Computed values

mercury sulfide (space group R3m, No. 160) was studied in LDA, where its cell volume per atom equals 24.9 A^3/atom. When HgS (F-43m) is measured, the volume is 25.05 Å³/atom (diffraction).
Within r²SCAN, SrSn$_{2}$Se$_{3}$ (space group Immm, No. 71) (ε_[010] = +1.2%, uniaxial) is found to have a cell volume per atom of 29.0 A^3/atom.